Co4CuNi2Pt (space group P4mm, no. 99)
functional: MACE-MPA-0 (machine-learned potential)
ΔHf: 0.06 eV/atom

Ni2PdPtFe6 (space group P4mm, no. 99)
functional: r²SCAN
remark: doubtful: it includes the strain energy of another functional's geometry
ΔHf: -0.09 eV/atom

ordered Hf0.2Ti0.8C (space group R-3m, no. 166)
functional: r²SCAN
ΔHf: -1.04 eV/atom

P8Se11O (space group P1)
functional: r2SCAN+D3(BJ)
ΔHf: -0.18 eV/atom

ordered In0.875Ga0.125P0.25As0.75 (space group Pmm2, no. 25)
functional: r2SCAN-L
remark: doubtful: it includes the strain energy of another functional's geometry
ΔHf: -0.35 eV/atom

ordered Mg1.5Zn0.5Au (space group Cmmm, no. 65)
functional: SevenNet-l3i5 (machine-learned potential)
ΔHf: -0.46 eV/atom

PuCaO4 (space group R-3m, no. 166)
functional: PBEsol
ΔHf: -2.92 eV/atom

Ni2PtSc3 (space group P4/mmm, no. 123)
functional: PBEsol
ΔHf: -0.74 eV/atom

BiCaSe2F (space group P4/nmm, no. 129)
functional: MS2
remark: doubtful: it includes the strain energy of another functional's geometry
ΔHf: -1.76 eV/atom

AlYMg2 (space group Fm-3m)
functional: PBEsol
ΔHf: -0.07 eV/atom

PbSrO3 (space group Imma, no. 74)
functional: LAK
remark: doubtful: it includes the strain energy of another functional's geometry
ΔHf: -1.95 eV/atom
experiment: PbSrO3 (Pnma): formation enthalpy = -949.4 kJ/mol (powder, 298.15 K, isoperibol solution calorimetry in 6M HCl)

In4PtIrBa2 (space group Amm2, no. 38)
functional: N12
remark: doubtful: it includes the strain energy of another functional's geometry
ΔHf: -0.45 eV/atom

CoTa (space group Pm-3m, no. 221)
functional: RPA@PBEsol
remark: not the ground state; doubtful: it includes the strain energy of another functional's geometry
ΔHf: -0.10 eV/atom

PdCoTi6 (space group I4/mmm, no. 139)
functional: HSE06
ΔHf: -0.15 eV/atom

Zn3HgPb3S7 (space group R3m, no. 160)
functional: PBEsol
ΔHf: -0.44 eV/atom

Mo2WO8 (space group P-3m1, no. 164)
functional: HSE06
remark: doubtful: it includes the strain energy of another functional's geometry
ΔHf: -1.90 eV/atom